Computed values

Compound	Space group	Case	Theory	Remark	Result	measured
Fe2AlSi	#123	-	r2SCAN-L	-	volume 11 Å³ per atom	-
Ag2PtF6	#164	-	SCAN	-	mean electron effective mass 1.24 electron masses	-
In2O	#164	-	HSE06	-	density of states within about 0.2 eV of the Fermi level 0.145 states/eV per atom	-
NbSnS4	C2/m	-	rev-vdW-DF2	-	density of states within about 0.2 eV of the Fermi level 0.416 states/eV per atom	-
Ti5VFe6	Immm	-	PBEsol	-	formation energy -0.4 eV per atom	-
YAu2GaAl	P4/nmm	+1.6% biaxial strain in the (001) plane	PET-MAD-S 1.6 (machine-learned potential)	-	volume 20 Å³ per atom	-
ReO3-type FeF3	#221	spin spiral, turn angle 90°	PBEsol	-	largest spin moment on one atom 3.822 μB; energy relative to the parallel start -53.04 meV per Fe atom	FeF3 (pyrochlore, Fd-3m): ordered moment 3.32 μB (for Fe, neutron diffraction)
PtNiAg2Al6	#38	-	HSE06	doubtful: it includes the strain energy of another functional's geometry	formation energy -0.3 eV per atom	-
Ti3Te4	#148	-	HISS	-	volume 28 Å³ per atom	-
LuHfNi2Ga4	Amm2	-	MACE-MPA-0 (machine-learned potential)	-	volume 16 Å³ per atom	-
Mg4Hg3Se3Te4	#160	-	PBEsol	-	volume 31 Å³ per atom	-
Sn3Cd2SeTe4	#160	-	PET-MAD-S 1.6 (machine-learned potential)	-	lowest optical phonon at the zone centre (negative if imaginary) 24.68 cm⁻¹	-
Sn5Se6	C2/m	-	HSE06	-	calculated band gap 0.0 eV	-
TiRuNi3Al3	#38	+0.8% [100] uniaxial strain	r2SCAN	-	longest distance from Ti to its first shell of neighbours 2.972 Å; mean transverse strain -0.207 %	-
Ba2In2O5	Ima2	+2% uniaxial strain along [010]	SevenNet-0+D3(BJ) (machine-learned potential)	-	volume 17 Å³ per atom	unstrained Ba2In2O5 (Ima2): volume 16.97 Å³/atom (diffraction)
CrWB4	#191	-	optB86b-vdW	doubtful: it includes the strain energy of another functional's geometry	formation energy -0.2 eV per atom	-